Compound  Space group  lab value  Theory  ε_s
chalcopyrite ZnSiAs2  -  -  HSEsol  11.8
double perovskite NbAlSr2O6  -  static permittivity = 25 (ceramic, microwave frequency)  r2SCANh  25.0
Sm2BaO4  Pnma  -  r2SCANh  20.1
Tl3F5  Pnma  -  r2SCAN0  18.6
BaNi2As2O8  R-3  -  r2SCAN+U, with HSE06's ε∞  10.0
RaGe7N10  Pc  -  DFT (r2SCAN)  14.4
ZrY2O5  Pnma  -  DFT (r2SCAN)  20.3
ZnCaO2  Pmc2_1  -  hybrid DFT (HSE06)  8.3
protoenstatite (MgSiO3)  -  MgSiO3 (enstatite, Pbca): static permittivity = 8.23 (natural mineral)  r2SCAN0  6.4
AlCdSbTe  R3m  -  HSEsol  10.8
PtCuLa4Ba2O10  Cmmm  -  r2SCAN+U, with HSE06's ε∞  27.8
Mg5Te4S  I-4m2  -  r2SCAN+rVV10  7.3
wurtzite-derived TiZnN2  -  -  r2SCANh  14.2
TaTiGdO6  P312  TaTiGdO6 (alloy, Pnma): static permittivity = 37.9 (98% dense, microwave post resonator)  r2SCAN+U, with HSE06's ε∞  31.6
Cd3MgS4  P-43m  -  r2SCAN+rVV10  8.1
CuAlSiO4  R3c  -  DFT (r2SCAN)  4.0
CaV2O6  C2/m  static permittivity = 10.2 (ceramic, microwave frequency)  r2SCANh  10.7
TaFeMn2O6  R3  -  r2SCAN+U, with HSE06's ε∞  25.7
Cu2Sc2O5  Pna21  -  r2SCAN+U, with HSE06's ε∞  14.7
CuZn2InS4  Pmn21  -  DFT (r2SCAN)  9.3
pseudowollastonite (CaSiO3)  C2/c  CaSiO3 (wollastonite, P-1): static permittivity = 6  r2SCAN+rVV10  8.8
Ca3FeGe2O8  Pmc21  -  r2SCAN+U, with HSE06's ε∞  9.0
Bi24Sb2O41  P222  -  DFT (r2SCAN)  51.5
SrLa2Bi2Mg3O12  P1  -  r2SCANh  19.7
BiBO3  P2_1/c  -  r2SCANh  16.2
Ruddlesden-Popper Ba2SnO4  I4/mmm  -  hybrid DFT (HSE06)  18.8
SnMn2CdO6  R3  -  r2SCAN, with HSE06's ε∞  16.4
YSbSe3  P2_1/m  -  r2SCAN+rVV10  18.5
HgAg2I4  P-42m  -  r2SCAN+rVV10  9.0
Sc2ZnO4  Fd-3m  -  r2SCANh  14.6
hexagonal InGaO3  P63/mmc  -  B3LYP  12.4
Pb2TeBr2  C2/m  -  HSEsol  48.4